Computed values

[vdW-DF3-opt2] tetragonal zircon BiVO4 (I41/amd): isotropic modulus of rigidity = 35.7 GPa, Young's modulus (isotropic average) = 97.4 GPa, Poisson's ratio of a randomly oriented polycrystal = 0.364, second-order elastic constant C11 = 201 GPa, second-order elastic constant C12 = 43.4 GPa, second-order elastic constant C13 = 85.9 GPa
[r2SCANh] Ca4GdO(BO3)3 (Cm): isotropic modulus of rigidity = 44.8 GPa, Young's modulus (isotropic average) = 118 GPa, Poisson's ratio of a randomly oriented polycrystal = 0.320, second-order elastic constant C11 = 177 GPa, second-order elastic constant C12 = 70.1 GPa, second-order elastic constant C13 = 86.0 GPa
[LAK] B2 CsBr: isotropic modulus of rigidity = 10.2 GPa, Young's modulus (isotropic average) = 25.9 GPa, Poisson's ratio of a randomly oriented polycrystal = 0.274, second-order elastic constant C11 = 34.0 GPa, second-order elastic constant C12 = 11.7 GPa, second-order elastic constant C13 = 11.7 GPa; vs experimental value: shear modulus 8.8 GPa (cubic, 293 K, polycrystal average from single-crystal data), Young's modulus 22.2 GPa (polycrystal, 300 K, Hill average computed from single-crystal elastic constants), Poisson's ratio 0.262 (CsCl type, single crystal, 298 K, Hill average of single-crystal constants, ultrasonic pulse), C11 31.37 GPa (single crystal, 220 K), C12 8.4 GPa (CsCl structure, single crystal, 298 K, adiabatic, ultrasonic)
[MS2] rock salt TiN (Fm-3m): isotropic modulus of rigidity = 202 GPa, Young's modulus (isotropic average) = 495 GPa, Poisson's ratio of a randomly oriented polycrystal = 0.226, second-order elastic constant C11 = 639 GPa, second-order elastic constant C12 = 132 GPa, second-order elastic constant C13 = 132 GPa; vs experimental value: shear modulus 192 GPa (cubic), Young's modulus 350 GPa, Poisson's ratio 0.25, C11 631 GPa (cubic), C12 165 GPa (cubic)
[MS2] dolomite CaMg(CO3)2: isotropic modulus of rigidity = 47.3 GPa, Young's modulus (isotropic average) = 122 GPa, Poisson's ratio of a randomly oriented polycrystal = 0.290, second-order elastic constant C11 = 210 GPa, second-order elastic constant C12 = 69.4 GPa, second-order elastic constant C13 = 60.6 GPa; vs experimental value: shear modulus 45.72 GPa (trigonal, 298 K, Hill average of single-crystal stiffnesses, ultrasonic pulse), Young's modulus 116.6 GPa (dolomite), Poisson's ratio 0.3 (dolomite), C11 204.1 GPa (Brillouin scattering), C12 71 GPa (dolomite), C13 59 GPa (Brillouin scattering)
[B3LYP] wolframite-type MgWO4 (P2/c): isotropic modulus of rigidity = 59.9 GPa, Young's modulus (isotropic average) = 157 GPa, Poisson's ratio of a randomly oriented polycrystal = 0.312, second-order elastic constant C11 = 224 GPa, second-order elastic constant C12 = 88.1 GPa, second-order elastic constant C13 = 94.5 GPa
[optB86b-vdW] cubic PbF2: isotropic modulus of rigidity = 22.7 GPa, Young's modulus (isotropic average) = 61.7 GPa, Poisson's ratio of a randomly oriented polycrystal = 0.359, second-order elastic constant C11 = 107 GPa, second-order elastic constant C12 = 55.8 GPa, second-order elastic constant C13 = 55.8 GPa; vs experimental value: shear modulus 22.7 GPa (β), Young's modulus 60.6 GPa (β), Poisson's ratio 0.33 (β), C11 88.8 GPa (cubic, single crystal, 300 K), C12 47.2 GPa (cubic, single crystal, 300 K)
[revPBE+D3] ferroelectric NaNO2: isotropic modulus of rigidity = 11.2 GPa, Young's modulus (isotropic average) = 29.4 GPa, Poisson's ratio of a randomly oriented polycrystal = 0.309, second-order elastic constant C11 = 30.7 GPa, second-order elastic constant C12 = 19.9 GPa, second-order elastic constant C13 = 9.5 GPa
[r2SCAN+D4] orthorhombic SmAlO3: isotropic modulus of rigidity = 127 GPa, Young's modulus (isotropic average) = 315 GPa, Poisson's ratio of a randomly oriented polycrystal = 0.242, second-order elastic constant C11 = 322 GPa, second-order elastic constant C12 = 109 GPa, second-order elastic constant C13 = 117 GPa; vs experimental value: shear modulus 123 GPa (perovskite, isotropic aggregate value)
[optB88-vdW] α-Mg3Bi2 (P-3m1): isotropic modulus of rigidity = 14.8 GPa, Young's modulus (isotropic average) = 39.1 GPa, Poisson's ratio of a randomly oriented polycrystal = 0.324, second-order elastic constant C11 = 62.3 GPa, second-order elastic constant C12 = 32.3 GPa, second-order elastic constant C13 = 18.8 GPa; vs experimental value: shear modulus 13.4 GPa (resonant ultrasound spectroscopy), Young's modulus 36 GPa (by resonant ultrasound spectroscopy)
[r2SCAN+rVV10] bcc Fe (Im-3m): isotropic modulus of rigidity = 69.2 GPa, Young's modulus (isotropic average) = 184 GPa, Poisson's ratio of a randomly oriented polycrystal = 0.332, second-order elastic constant C11 = 233 GPa, second-order elastic constant C12 = 157 GPa, second-order elastic constant C13 = 157 GPa; vs experimental value: shear modulus 81.4 GPa (polycrystal, 293 K, soft), Young's modulus 205 GPa (polycrystal, mean of compiled measurements), Poisson's ratio 0.28 (welded), C11 237 GPa (α, single crystal), C12 141 GPa (α, single crystal)
[optB86b-vdW] cubic RbCaF3 (Pm-3m): isotropic modulus of rigidity = 29.1 GPa, Young's modulus (isotropic average) = 73.8 GPa, Poisson's ratio of a randomly oriented polycrystal = 0.267, second-order elastic constant C11 = 116 GPa, second-order elastic constant C12 = 21.5 GPa, second-order elastic constant C13 = 21.5 GPa; vs experimental value: shear modulus 27.28 GPa (perovskite, 298 K, Hill average of measured single-crystal constants, ultrasonic pulse), Poisson's ratio 0.27 (perovskite, 298 K, Hill average of measured single-crystal constants, ultrasonic pulse)
[HSE06+D3] NaCl-type TbN: isotropic modulus of rigidity = 140 GPa, Young's modulus (isotropic average) = 336 GPa, Poisson's ratio of a randomly oriented polycrystal = 0.197, second-order elastic constant C11 = 390 GPa, second-order elastic constant C12 = 81.9 GPa, second-order elastic constant C13 = 81.9 GPa
[RPBE] AlB2-type ZrB2 (P6/mmm): isotropic modulus of rigidity = 223 GPa, Young's modulus (isotropic average) = 506 GPa, Poisson's ratio of a randomly oriented polycrystal = 0.133, second-order elastic constant C11 = 545 GPa, second-order elastic constant C12 = 54.7 GPa, second-order elastic constant C13 = 115 GPa; vs experimental value: shear modulus 220 GPa (ceramic, >95% dense), Young's modulus 500 GPa (298 K, common value for TiB2, ZrB2 and HfB2), Poisson's ratio 0.144 (298 K), C11 568 GPa (hexagonal), C12 56.9 GPa (single crystal, 300 K), C13 120.5 GPa (single crystal, 300 K)
[B3LYP] monoclinic V6O13 (C2/m): isotropic modulus of rigidity = 68.3 GPa, Young's modulus (isotropic average) = 179 GPa, Poisson's ratio of a randomly oriented polycrystal = 0.308, second-order elastic constant C11 = 283 GPa, second-order elastic constant C12 = 135 GPa, second-order elastic constant C13 = 87.7 GPa
[vdW-DF-cx] hübnerite (MnWO4): isotropic modulus of rigidity = 59.4 GPa, Young's modulus (isotropic average) = 155 GPa, Poisson's ratio of a randomly oriented polycrystal = 0.305, second-order elastic constant C11 = 188 GPa, second-order elastic constant C12 = 88.4 GPa, second-order elastic constant C13 = 102 GPa
[rVV10] tongbaite (Cr3C2): isotropic modulus of rigidity = 162 GPa, Young's modulus (isotropic average) = 414 GPa, Poisson's ratio of a randomly oriented polycrystal = 0.277, second-order elastic constant C11 = 462 GPa, second-order elastic constant C12 = 212 GPa, second-order elastic constant C13 = 227 GPa; vs experimental value: shear modulus 182 GPa (polycrystal, ultrasonic interferometry), Young's modulus 373 GPa (orthorhombic, ceramic), Poisson's ratio 0.22 (orthorhombic)
[vdW-DF2] tetragonal Li2B4O7 (I41cd): isotropic modulus of rigidity = 42.3 GPa, Young's modulus (isotropic average) = 95.0 GPa, Poisson's ratio of a randomly oriented polycrystal = 0.124, second-order elastic constant C11 = 125 GPa, second-order elastic constant C12 = 5.4 GPa, second-order elastic constant C13 = 26.6 GPa; vs experimental value: C11 135 GPa (single crystal, constant electric field), C12 1.1 GPa, C13 33.5 GPa (tetragonal (4mm), single crystal)
[LAK] hexagonal Cs2W3O9(TeO3) (P63): isotropic modulus of rigidity = 28.4 GPa, Young's modulus (isotropic average) = 73.4 GPa, Poisson's ratio of a randomly oriented polycrystal = 0.294, second-order elastic constant C11 = 145 GPa, second-order elastic constant C12 = 63.8 GPa, second-order elastic constant C13 = 33.7 GPa
[PBE] Gd3Ga5O12 (Ia-3d): isotropic modulus of rigidity = 76.4 GPa, Young's modulus (isotropic average) = 196 GPa, Poisson's ratio of a randomly oriented polycrystal = 0.283, second-order elastic constant C11 = 246 GPa, second-order elastic constant C12 = 103 GPa, second-order elastic constant C13 = 103 GPa; vs experimental value: shear modulus 88.41 GPa (garnet, single crystal, 293 K, Hill average of single-crystal constants, adiabatic, ultrasonic pulse), Young's modulus 225 GPa (single crystal, undoped), Poisson's ratio 0.281 (garnet, single crystal, 298 K, Hill average of single-crystal constants, adiabatic, ultrasonic pulse), C11 287 GPa (garnet), C12 116.01 GPa (garnet, single crystal, 293 K)
[PBE] orthorhombic CeNiC2 (Amm2): isotropic modulus of rigidity = 65.8 GPa, Young's modulus (isotropic average) = 171 GPa, Poisson's ratio of a randomly oriented polycrystal = 0.298, second-order elastic constant C11 = 183 GPa, second-order elastic constant C12 = 62.4 GPa, second-order elastic constant C13 = 92.6 GPa
[HSEsol] Bi2Ge3O9 (P63/m): isotropic modulus of rigidity = 35.7 GPa, Young's modulus (isotropic average) = 85.9 GPa, Poisson's ratio of a randomly oriented polycrystal = 0.205, second-order elastic constant C11 = 111 GPa, second-order elastic constant C12 = 14.7 GPa, second-order elastic constant C13 = 28.2 GPa
[revTPSS] B1 CsF: isotropic modulus of rigidity = 9.66 GPa, Young's modulus (isotropic average) = 25.2 GPa, Poisson's ratio of a randomly oriented polycrystal = 0.302, second-order elastic constant C11 = 39.9 GPa, second-order elastic constant C12 = 11.8 GPa, second-order elastic constant C13 = 11.8 GPa; vs experimental value: shear modulus 9.61 GPa (NaCl structure, polycrystal, 298 K, Voigt-Reuss-Hill average of single-crystal constants, from single-crystal elastic constants), Young's modulus 25.41 GPa (NaCl structure, polycrystal, 298 K, Voigt-Reuss-Hill average of single-crystal constants, from single-crystal elastic constants), Poisson's ratio 0.318 (Voigt-Reuss-Hill average of Haussühl's measured elastic constants), C11 50.8 GPa (300 K), C12 13.8 GPa (NaCl structure)
[vdW-DF3-opt2] fcc Ir (Fm-3m): isotropic modulus of rigidity = 229 GPa, Young's modulus (isotropic average) = 569 GPa, Poisson's ratio of a randomly oriented polycrystal = 0.242, second-order elastic constant C11 = 610 GPa, second-order elastic constant C12 = 246 GPa, second-order elastic constant C13 = 246 GPa; vs experimental value: shear modulus 210 GPa (fcc), Young's modulus 520 GPa (polycrystal, annealed), Poisson's ratio 0.26, C11 580 GPa (single crystal, 300 K), C12 242 GPa (single crystal, 300 K)
[r2SCAN0] hcp Co (P63/mmc): isotropic modulus of rigidity = 88.5 GPa, Young's modulus (isotropic average) = 215 GPa, Poisson's ratio of a randomly oriented polycrystal = 0.213, second-order elastic constant C11 = 266 GPa, second-order elastic constant C12 = 75.1 GPa, second-order elastic constant C13 = 48.9 GPa; vs experimental value: shear modulus 79.3 GPa, Young's modulus 211 GPa (modulus in tension), Poisson's ratio 0.32 (α (hexagonal)), C11 307 GPa (hcp), C12 165 GPa (hcp), C13 103 GPa (hcp)
[LAK] alpha-CuInSe2: isotropic modulus of rigidity = 23.4 GPa, Young's modulus (isotropic average) = 61.6 GPa, Poisson's ratio of a randomly oriented polycrystal = 0.316, second-order elastic constant C11 = 76.5 GPa, second-order elastic constant C12 = 44.1 GPa, second-order elastic constant C13 = 46.5 GPa; vs experimental value: shear modulus 21.81 GPa (polycrystal, 295 K, from pulse-echo speeds of sound), Young's modulus 68.8 GPa (chalcopyrite, ultrasound), Poisson's ratio 0.35 (polycrystal, 295 K, from pulse-echo speeds of sound)
[PBE] MgAl2O4 spinel: isotropic modulus of rigidity = 97.2 GPa, Young's modulus (isotropic average) = 247 GPa, Poisson's ratio of a randomly oriented polycrystal = 0.272, second-order elastic constant C11 = 255 GPa, second-order elastic constant C12 = 144 GPa, second-order elastic constant C13 = 144 GPa; vs experimental value: shear modulus 108 GPa, Young's modulus 275 GPa (spinel, polycrystal, 293 K), Poisson's ratio 0.26 (spinel, polycrystal, 293 K), C11 279 GPa (spinel, single crystal, 298 K), C12 153.72 GPa (spinel, single crystal, 298 K)
[LAK] MnSiO3 clinopyroxene: isotropic modulus of rigidity = 48.3 GPa, Young's modulus (isotropic average) = 121 GPa, Poisson's ratio of a randomly oriented polycrystal = 0.250, second-order elastic constant C11 = 200 GPa, second-order elastic constant C12 = 81.3 GPa, second-order elastic constant C13 = 70.1 GPa
[r2SCAN] h-LuMnO3 (P63cm): isotropic modulus of rigidity = 80.5 GPa, Young's modulus (isotropic average) = 210 GPa, Poisson's ratio of a randomly oriented polycrystal = 0.303, second-order elastic constant C11 = 241 GPa, second-order elastic constant C12 = 125 GPa, second-order elastic constant C13 = 133 GPa
[PBE] CuCrO2 (R-3m): isotropic modulus of rigidity = 52.2 GPa, Young's modulus (isotropic average) = 140 GPa, Poisson's ratio of a randomly oriented polycrystal = 0.344, second-order elastic constant C11 = 194 GPa, second-order elastic constant C12 = 71.9 GPa, second-order elastic constant C13 = 135 GPa; vs experimental value: C11 242 GPa (experimental value quoted from Aktas et al.)
[LDA] rhombohedral Sb (R-3m): isotropic modulus of rigidity = 33.0 GPa, Young's modulus (isotropic average) = 80.7 GPa, Poisson's ratio of a randomly oriented polycrystal = 0.223, second-order elastic constant C11 = 111 GPa, second-order elastic constant C12 = 27.0 GPa, second-order elastic constant C13 = 30.0 GPa; vs experimental value: shear modulus 19.6 GPa (291 K), Young's modulus 78 GPa (rhombohedral), Poisson's ratio 0.33 (293 K), C11 99.4 GPa (295 K, quoted from Pace et al.), C12 32.2 GPa (α-As type), C13 27 GPa (trigonal, single crystal, 298 K)
[BEEF-vdW] ScAlO3 perovskite (Pnma): isotropic modulus of rigidity = 116 GPa, Young's modulus (isotropic average) = 292 GPa, Poisson's ratio of a randomly oriented polycrystal = 0.259, second-order elastic constant C11 = 419 GPa, second-order elastic constant C12 = 140 GPa, second-order elastic constant C13 = 121 GPa; vs experimental value: shear modulus 140 GPa (perovskite, isotropic aggregate value)